DFT results

When K-natrolite (K2Al2Si3O10·2H2O) is calculated with DD-r²SCANH, the difference between the lowest direct and fundamental band gaps (E_dir − Eg) in DD-r2SCANH is 0.00 eV. We ran GGA-PBE on Na5InO4 (space group Pmmn, orthorhombic) and found that its ρ is 3.07 g/cm^3, its signed distance to the hull of all other phases (positive above) is -25 meV per atom and its E_coh per atom is 3.41 eV/atom. We ran r2SCAN meta-GGA on AgScS2 (space group R-3m, rhombohedral) and found that its atomic volume is 19.4 Å^3/atom. We ran r²SCAN+U on Pb2HfMoO6 (space group P-1, triclinic) and found that its atomic volume is 13.5 Å^3/atom. We ran r2SCAN meta-GGA on Ra3FeO5 (space group I422) and found that its ρ is 7.98 g/cm^3, its signed distance to the hull of all other phases (positive above) is -8 meV per atom and its E_coh per atom is 4.98 eV/atom. We ran HSE06 hybrid DFT on RbYZnO3 (space group R3m) and found that its atomic volume is 15.3 Å^3/atom. We ran r²SCAN+rVV10 on KGeCl3 (potassium germanium chloride) (space group P213, cubic) and found that its net spin moment is 0.00 μ_B/atom. When GeTeSe (space group I212121, orthorhombic) is calculated with AFQMC on cohesion (against r²SCAN+rVV10), the AFQMC correction to E_coh is -0.08 eV/atom. When SrGeOS2 (space group P212121, orthorhombic) is calculated with r2SCAN meta-GGA, the ρ is 3.44 g/cm^3, the signed distance to the hull of all other phases (positive above) is -22 meV per atom and the E_coh per atom is 4.61 eV/atom. In experiments on SrGeOS2 (orthorhombic), the density is 3.536 g/cm³ (calculated from X-ray cell). We ran r2SCAN meta-GGA on Ba2PdO2Cl2 (space group I4/mmm, tetragonal) and found that its net spin moment is 0.00 μ_B/atom. We ran r2SCAN meta-GGA on KAuO2 (potassium aurate) (space group Pmmm, orthorhombic) and found that its atomic volume is 15.9 Å^3/atom. In experiments on it, the volume is 15.75 Å³/atom (diffraction). When TiO2 (titanium dioxide) (space group Pbcn, orthorhombic) is calculated with an optimally tuned hybrid (PBE-based), the offset of the lowest direct gap above the band gap, calculated with the optimally tuned hybrid is 0.00 eV, the tuned short-range Hartree–Fock exchange fraction is 20.5 % and the mean-square spread of the Wannier orbital chosen for optimal tuning is 1.11 Å². When Cs2I3 (space group P4/mmm, tetragonal) is calculated with r²SCAN+rVV10, the atomic volume is 49.6 Å^3/atom. We ran r²SCAN+U on Li3CrF6 (space group P-31m, trigonal) and found that its atomic volume is 11.3 Å^3/atom. We ran r2SCAN meta-GGA on LiAl2B2 (space group R-3m) and found that its ρ is 2.30 g/cm^3, its signed distance to the hull of all other phases (positive above) is 70 meV per atom, its E_coh per atom is 4.33 eV/atom and its DOS at EF is 0.25 per eV per atom. When Cs2TlAgF6 (space group R-3m) is calculated with r2SCAN meta-GGA, the net spin moment is 0.00 μ_B/atom.